{"compound": "GaIn3P4", "space_group": "#31", "measured": "In0.75Ga0.25P (P63mc): band gap = 1.6 eV (nanostructure, 10 K, photoluminescence assigned to band-to-band emission)", "method": "LAK", "theoretical E_gap [eV]": 1.85}